diamond (carbon); PBE (remark: of the electrons alone, at long wavelengths); refractive index n 2.42; linear birefringence 0.000; vs observed: refractive index 2.417 (diamond, white light); C (graphite, P63/mmc): size of the birefringence 0.5 (single crystal)
antifluorite disodium selenide, structure from r2SCAN with the rVV10 vdW correction; G0W0 from r2SCAN, plus r2SCAN's shift by spin-orbit coupling; calculated E<sub>g</sub>^dir 4.11 eV
Ir3Ge7-type trimolybdenum heptaantimonide; vdW-DF-cx; longitudinal sound speed c<sub>l</sub> 4.75 km s⁻¹; transverse acoustic velocity 2.57 km s⁻¹; T<sub>D</sub> 304 K; vs observed: Debye temperature 283 K (polycrystal, calorimetric, relaxation calorimetry)
Li2SiO3 in Cmc21; r2SCAN; unit-cell edge length a 9.360 angstrom; unit-cell edge length b 5.372 angstrom; unit-cell parameter c 4.661 angstrom; vs observed: a = 9.394, b = 5.404, c = 4.649 Å (298 K, diffraction, on the paper's own axes)
Cs<sub>3</sub>As (tricesium arsenide) in P6<sub>3</sub>cm, structure from r2SCAN with the rVV10 vdW correction; HSE06 with spin-orbit coupling; calculated E<sub>g</sub>^dir 0.69 eV
ZrCl<sub>4</sub> (zirconium chloride) in P2/c; HSEsol; formation energy -1.99 eV per atom; vs observed: formation enthalpy -982.6 kJ/mol (298 K)
trigonal caesium bismuth bromide, structure from r2SCAN with the rVV10 vdW correction; HSE06; calculated energy band gap 3.14 eV; vs observed: band gap 2.54 eV (undoped)
calomel (mercury monochloride), structure from r2SCAN with the rVV10 vdW correction; QSGW with the vertex; calculated energy band gap 4.05 eV; vs observed: band gap 3.5 eV